Computed values

At the r2SCAN+U level, delafossite CuScO2 (space group #166) (temperature: 300) shows a lattice thermal conductivity along the most conductive direction at 300 K (BTE, r2SCAN+U) of 32.49 W/(m K), a κ_l,avg (300 K, isotopically pure, BTE, r²SCAN+U) of 25.15 W/(m K), a four-phonon scattering fraction for heat-carrying modes at 300 K from the Boltzmann transport equation with r2SCAN+U of 17.6 %, a phonon mean free path at 50% cumulative lattice thermal conductivity at 300 K (BTE, r2SCAN+U) of 73.4 nm, a κ_L along a at 300 K (BTE, r2SCAN+U) of 20.67 W/(m K) and a lattice thermal conductivity along the b axis at 300 K (BTE, r2SCAN+U) of 20.67 W/(m K).
According to phonons alone in PBEsol, with the spins held in order, at 300 K, tetragonal VMnFe6 (space group #123) (remark: relaxed again to a volume 10% smaller than its try's) has a resistivity due to electron-phonon scattering at 300 K of 15.17 μΩ-cm and a phonon-limited electron MFP at 300 K of 6.4 nm.
According to r2SCAN with the gap of G0W0 from r2SCAN, with independent particles, rhombohedral YIrH6 (space group #166) (gap: G0W0, wavelength: 193, period: 100, width: 30, height: 150) has a thin-film refractive index (n) at λ = 193 nm of 2.49 and an extinction coefficient k of the film at 193 nm of 1.58.
At the r2SCAN+U with independent particles and HSE06's gap, at long wavelengths level, trigonal Nb2V4O9 (space group #165) (gap: HSE06, wavelength: 589, thickness: 30) shows a static refractive index in the independent-particle approximation of 3.11 and a long-wavelength birefringence in the independent-particle approximation of 0.293.
At the r2SCAN level, cubic Co2RhTe4 (space group #227) shows a ΔH_f of -0.16 eV atom⁻¹.
According to r2SCAN+rVV10, the (012) surface of Sr6Ge5N2 (space group Pmmn) has a work function of 2.69 eV.
At the r2SCAN level, cubic RbBaYWO6 (space group #216) (temperature: 300) shows a lattice thermal conductivity along the most conductive direction at 300 K (BTE, r2SCAN) of 3.37 W/(m K), an isotope-pure κ_ph at T = 300 K, averaged over directions (BTE, r2SCAN) of 3.38 W/(m K), a r2SCAN BTE 4ph share of heat-carrying phonon scattering at T = 300 K of 14.4 %, a thermal-conductivity-weighted median phonon mean free path at 300 K from r2SCAN BTE calculations of 15.5 nm, a lattice thermal conductivity along the a axis at 300 K from the Boltzmann transport equation with r2SCAN of 3.37 W/(m K) and a lattice contribution to the thermal conductivity along b at 300 K (Boltzmann transport, r2SCAN meta-GGA) of 3.37 W/(m K).
According to Boltzmann equation in r2SCAN, hexagonal AlNbO3 (space group #187) (temperature: 300) has an average κ_L at 300 K (BTE, r2SCAN) of 45.50 W/(m K), a lattice thermal conductivity along the least conductive direction at 300 K (BTE, r2SCAN) of 24.02 W/(m K), an anisotropy factor κ_lat(max)/κ_lat(min) at T = 300 K from the BTE with the r2SCAN meta-GGA of 2.34, an average relative linewidth ⟨Γ/ω⟩ at 300 K from the r2SCAN phonon Boltzmann equation of 1.11 % and a Wigner coherence term as a fraction of the total lattice thermal conductivity at 300 K (r2SCAN, Boltzmann transport) of 0.43 %.
At the GW (G0W0 from r2SCAN) level, AlP (space group P42/mnm) shows a calculated bandgap of 2.89 eV. As measured, AlP (F-43m) has a band gap of 2.5 eV (4 K, excitonic edge of the indirect gap).
According to r2SCAN, intrinsic part, bands filled at 300 K, tetragonal WAl (space group #129) has a r2SCAN SHC of -114 ħ/e S/cm and an unconventional spin Hall conductivity (r²SCAN, spin polarisation along the spin flow) of 2 ħ/e S/cm.
At the r2SCAN level, orthorhombic ZnSn3O7 (space group #31) (temperature: 300) shows a lattice contribution to the c-axis thermal conductivity at 300 K from Boltzmann transport theory at the r2SCAN level of 15.18 W/(m K).
According to r2SCAN, KLi2Ba4Fe2H15 (space group P-3m1) has a ΔH_f of -0.46 eV atom⁻¹.
According to r2SCAN, BeAl4S7 (space group C2/m) has a r2SCAN high-frequency relative permittivity of 5.92.
At the HSE06 level, monoclinic ZrMo2N4 (space group #9) shows a calculated minimum direct band gap of 1.57 eV.
According to r2SCAN+D4, the (101) surface of SbTeI (space group Pnma) has an ionisation energy of 5.68 eV.
At the r2SCAN level, tetragonal Y5Zn2Bi (space group #140) shows a Fermi velocity v_F of 2.24 10⁵ m/s.
According to Boltzmann equation in r2SCAN, tetragonal Hg2SnSiP4 (space group #82) has a Wigner coherence term as a fraction of the total lattice thermal conductivity at 300 K (r2SCAN, Boltzmann transport) of 2.98 %, an anisotropy factor κ_lat(max)/κ_lat(min) at T = 300 K from the BTE with the r2SCAN meta-GGA of 1.17, a lattice thermal conductivity along the least conductive direction at 300 K (BTE, r2SCAN) of 1.70 W/(m K), an average relative linewidth ⟨Γ/ω⟩ at 300 K from the r2SCAN phonon Boltzmann equation of 1.42 %, an average κ_L at 300 K (BTE, r2SCAN) of 1.89 W/(m K) and a direction-averaged κ_L (r2SCAN, 300 K, 20 nm grains) of 0.67 W/(m K).
According to Boltzmann equation in r2SCAN, monoclinic VO(AsO4) (space group #5) (temperature: 300) has an average κ_L at 300 K (BTE, r2SCAN) of 5.22 W/(m K), a lattice thermal conductivity along the least conductive direction at 300 K (BTE, r2SCAN) of 2.07 W/(m K), an anisotropy factor κ_lat(max)/κ_lat(min) at T = 300 K from the BTE with the r2SCAN meta-GGA of 3.35, an average relative linewidth ⟨Γ/ω⟩ at 300 K from the r2SCAN phonon Boltzmann equation of 1.69 % and a Wigner coherence term as a fraction of the total lattice thermal conductivity at 300 K (r2SCAN, Boltzmann transport) of 8.92 %.
At the r2SCAN level, the (1 0 0) surface plane of tetragonal ordered Mg0.5Zn0.5O (space group #115) shows a surface energy γ of 1.36 J m-2.
At the r2SCAN level, trigonal Li2V3Se4 (space group #164) shows a maximum local magnetic moment of 2.46 μB, a J_s of 0.00 T and a min(E_non-FM) − E_FM of -157 meV per magnetic atom.
At the HSE06 level, triclinic (C2H6)(CH4)(HCl)2(PCl2F) (space group #1) shows a calculated minimum direct band gap of 6.06 eV.
According to r2SCAN+rVV10, trigonal ZrNbS4 (space group #164) has a shear modulus μ of 29 GPa and an E-modulus of 71 GPa.
According to PBEsol, trigonal Bi4Te (space group #164) has a B_0 of 40 GPa.
According to r2SCAN+rVV10, the (10-11) surface of Tl2W3Te7I6 (space group P31m) has a surface energy γ of 0.14 J m-2.
According to DD-RSH-CAM, trigonal K3V5O14 (space group #157) has a calculated bandgap of 5.18 eV.
According to r2SCAN+rVV10, CaAl2 (space group P6/mmm) has a ΔH_f of -0.28 eV atom⁻¹. As measured, CaAl2 (Fd-3m) has a formation enthalpy of -100 kJ/mol.
According to r2SCAN+D4, trigonal MgHfTe2IBr (space group #156) has a V/N of 31.6 Å³/atom.
According to r2SCAN, rhombohedral CdGe4Si4S (space group #160) has a ΔH_f of -0.12 eV atom⁻¹.
At the phonons at Γ and the response to a field (r2SCAN+rVV10) level, hexagonal CsZnSb (space group #194) (temperature: 600, bands: hse06, carriers: holes, doping: 19) shows a static dielectric constant used in AMSET of 12.6 and a polar phonon effective energy ħω_eff of 13 meV.
At the PBEsol, from the optical spectrum level, Ca5Sm2Rh (space group R-3m) (wavelength: 633, thickness: 10) shows a free-carrier plasma frequency ω_p of 2.83 eV.
At the strained cells' stresses (r2SCAN) level, Cu4MgNb2Te8 (space group P-4m2) shows a longitudinal elastic modulus (AMSET input) of 30 GPa.
According to r2SCAN+D4, the (0 1 1) surface plane of triclinic (BF3)(SOClF)(CF4)2 (space group #1) has a surface energy γ of 0.07 J m-2.